## ZrNb5N6 (R32)
OFR2 results
formation energy: -1.44 eV per atom

## monoclinic CuZnPb<sub>4</sub>O<sub>6</sub> (C2/m)
AM05 results
remark: doubtful: it includes the strain energy of another functional's geometry
formation energy: -0.87 eV per atom

## In7As2Sb5 (R3m)
DFT (LDA) results
remark: doubtful: it includes the strain energy of another functional's geometry
formation energy: -0.11 eV per atom

## V2WRh (P4/mmm)
PET-OMat-S (machine-learned potential) results
formation energy: -0.20 eV per atom

## rhombohedral Al<sub>4</sub>CdAs<sub>4</sub>S (R3m)
PET-MAD-S 1.6 (machine-learned potential) results
formation energy: -0.67 eV per atom

## cubic AlCoRhZr (F-43m)
rev-vdW-DF2 results
remark: not the ground state
formation energy: -0.73 eV per atom

## rhombohedral AuAg<sub>3</sub>Se<sub>2</sub> (R32)
PET-OMat-S (machine-learned potential) results
formation energy: -0.07 eV per atom
lab value: AuAg3Se2 (I4132): formation enthalpy = -77.17 kJ/mol (powder, 298.15 K, EMF of solid-state galvanic cells)

## orthorhombic Ca<sub>3</sub>GeO (Imma)
TPSS results
remark: doubtful: it includes the strain energy of another functional's geometry
formation energy: -1.63 eV per atom

## CaCu2Si (R-3m)
optB88-vdW results
formation energy: -0.30 eV per atom

## Ge4SSe2Te (P4mm)
DFT-PBEsol results
formation energy: -0.18 eV per atom

## trigonal Au<sub>2</sub>CaBaP<sub>2</sub> (P-3m1)
r²SCAN+D3(BJ) results
remark: doubtful: it includes the strain energy of another functional's geometry
formation energy: -1.03 eV per atom

## Ca2MgNSb (P4/mmm)
PET-OMat-S (machine-learned potential) results
formation energy: -0.95 eV per atom